Simulation summary

| compound | space group | system | functional | remark | result | lab value |
|---|---|---|---|---|---|---|
| BiSbI$_6$ | P312, No. 149 | nanosheet, 1 ML | r2SCAN+D3(BJ) | - | enthalpy of formation -0.65 eV/atom | - |
| AlSc$_2$N$_3$ | C2/m, No. 12 | - | DFT (PBEsol) | doubtful | ε$_s$ 41.7 | - |
| (110)-oriented SnGeO$_4$ surface | I4$_1$md, No. 109 | 4.7 Å thick layer | DFT (PBE) | - | calculated direct band gap 1.988 eV | - |
| η-Sn$_4$Au | Ccce, No. 68 | - | DFT (PBE) | - | volume 26.2 Å³ per atom | Sn4Au (Aea2): volume = 24.84 Å³/atom (diffraction) |
| SiGe | Pmc21 | neutral Ge-on-Si antisite (next to 3 Ge and 1 Si), 24-atom cell, Ge-rich | DFT (PBE) | - | defect formation energy 0.04 eV | - |
| SnPb$_4$Se$_5$ | C2/m, No. 12 | neutral Sn-on-Pb antisite ($\mathrm{Sn_{Pb}}$) (site 1 of 2), 30-atom simulation cell, with respect to the elemental phases | DFT (PBEsol) | - | defect formation energy 0.19 eV | - |
| In3Ga2P4As | Cm | neutral As-on-P antisite (site 4 of 4), 30-atom cell, from the pure elements | MACE-MPA-0 (machine-learned potential) | - | defect formation energy -0.12 eV | - |
| (11$\bar{2}$0)-oriented Sn$_2$SbCl surface | R$\bar{3}$m, No. 166 | 9.0 Å thick layer | PET-OMAD-S (machine-learned potential) | - | specific surface energy 0.34 J/m2 | - |
| In$_2$TeS | P3m1, No. 156 | - | WC | - | calculated band gap E$_g$ 0.16 eV | - |
| BeFeNiSi | F-43m | - | DFT (PBEsol) | - | volume 9.6 Å³ per atom | - |
| CoMoSi | F$\bar{4}$3m, No. 216 | neutral missing Si atom ($\mathrm{v_{Si}}$), supercell of 24 atoms | revPBE | doubtful | DOS near E$_F$ (about ±0.4 eV) 0.721 states/eV per atom | - |
| Li | - | (110) film, about 11 Å thick | DFT (PBE) | - | work function φ 2.96 eV | - |